When sodium thioarsenate (Na3AsS4) (space group No. 121) is calculated with DFT-r2SCAN, the volume per atom is 26.9 Å³ per atom.
Measurements on K2AgSb (C2221) find a volume of 33.97 Å³/atom (diffraction). When K2AgSb (space group Cmcm) is calculated with r²SCAN+rVV10, the volume per atom is 33.3 Å³ per atom.
We ran r²SCAN+rVV10 on Cs5CuI4 (space group No. 83) and found that its volume per atom is 45.4 Å³ per atom.
When RbNb4O5F (space group No. 123) is calculated with DFT-r2SCAN, the volume per atom is 13.4 Å³ per atom.
We ran DFT-r2SCAN on MgZr(CN2)3 (space group No. 182) and found that its volume per atom is 13.7 Å³ per atom.
When Zn2SeCl2 (space group No. 119) is calculated with r²SCAN+D4, the volume per atom is 23.5 Å³ per atom.
We ran r²SCAN+rVV10 on PdPtAgH (space group No. 156) and found that its volume per atom is 12.3 Å³ per atom.
In the lab, GeO2 (P42/mnm) shows a volume of 9.22 Å³/atom (diffraction). When rutile germanium dioxide (space group No. 136) is calculated with DFT-HSE06, the volume per atom is 9.3 Å³ per atom.
As measured, BiOI (P4/nmm) has a volume of 24.16 Å³/atom (diffraction). When BiOI (space group I4/mmm) is calculated with r²SCAN+rVV10, the volume per atom is 27.2 Å³ per atom.
We ran r²SCAN+rVV10 on Sr2Ni5Ge3 (space group No. 166) and found that its volume per atom is 17.3 Å³ per atom.
We ran DFT-r2SCAN on Ba5Cu42P10 (space group No. 25) and found that its volume per atom is 14.8 Å³ per atom.
When KClF2 (space group No. 123) is calculated with DFT-HSE06, the volume per atom is 20.4 Å³ per atom.
We ran DFT-r2SCAN on Pb3O2(TeO3) (space group No. 36) and found that its volume per atom is 19.6 Å³ per atom.
In experiments on InPS4 (I-4), the volume is 23.87 Å³/atom (diffraction). When InPS4 (space group No. 82) is calculated with optB86b-vdW, the volume per atom is 24.1 Å³ per atom.
When MgPtTe (space group No. 216) is calculated with DFT-r2SCAN, the volume per atom is 21.4 Å³ per atom.
When CsSiBr3 (space group No. 160) is calculated with r²SCAN+rVV10, the volume per atom is 34.4 Å³ per atom.